Calculated properties

| crystal | symmetry | case | method | remark | result | observed |
|---|---|---|---|---|---|---|
| Ba3Hf2VO9 | P-3m1 | neutral hafnium vacancy (Vac(Hf)), 30-atom cell, from the pure elements | r2SCAN | doubtful | defect formation enthalpy ΔHf 12.63 eV | - |
| ordered Mg0.4Cd0.6Se0.4Te0.6 | I-4m2 | (100) face, 4.5 Å film | r²SCAN+D4 | - | specific surface energy 0.37 J/m2 | - |
| Y2Sc5N7 | C2/m | - | PET-MAD-S 1.6 (machine-learned potential) | - | isotropic shear modulus μ (Hill approximation) 144.6 GPa; Young's modulus (Voigt–Reuss–Hill average) 338.6 GPa; ν (Hill average) 0.171; longitudinal wave velocity of the polycrystalline aggregate 8.692 km/s; polycrystalline shear wave velocity 5.476 km/s; ΘD (elastic) 777.0 K | - |
| Ru | R-3m | (0001) face, 10.7 Å film | HSE06 | - | calculated bandgap energy 0.00 eV | bulk Ru (P63/mmc): band gap 0 eV (a metal, no gap) |
| RuNi3Cu2 | P3m1 | (11-20) face, 7.6 Å film | HISS | doubtful | electron work function 4.17 eV | - |
| Ta3W3Mo | R3m | - | MACE-MPA-0 (machine-learned potential) | - | softest optical mode frequency at q = 0 (negative if unstable) 120.5 cm-1 | - |
| Pt2Ni5Ga2 | C2/m | (110) surface, 10.1 Å film | r2SCAN | - | density of states within about 0.2 eV of the Fermi energy 1.258 states/eV per atom | - |
| BaTlAs | P3m1 | (11-20) face, 6.9 Å film | LDA | - | calculated bandgap energy 0.67 eV | - |
| beta-Ga2Se3 | - | titanium replacing gallium (Ti(Ga)) (site 2 of 2), 1 in 12 | CAM-B3LYP | doubtful | calculated maximum gap around the Fermi energy 4.763 eV | undoped Ga2Se3 (β, Cc): band gap 1.98 eV (300 K, indirect, optical absorption) |
| HSbS2 | P-1 | neutral H vacancy, 32-atom cell, from the pure elements | HSE06+D3(BJ) | doubtful: it includes the strain energy of another functional's geometry | defect formation enthalpy ΔHf 1.24 eV | - |
| MoCu2Ru2Ni3 | Pmm2 | - | r2SCAN | - | polycrystalline shear wave velocity 2.664 km/s; ΘD (elastic) 387.0 K | - |
| YRu2Zn2C | P4/mmm | neutral zinc self-interstitial (Zn(i)), 24-atom cell | r2SCAN | - | maximum atomic displacement in the host lattice 0.459 Å | - |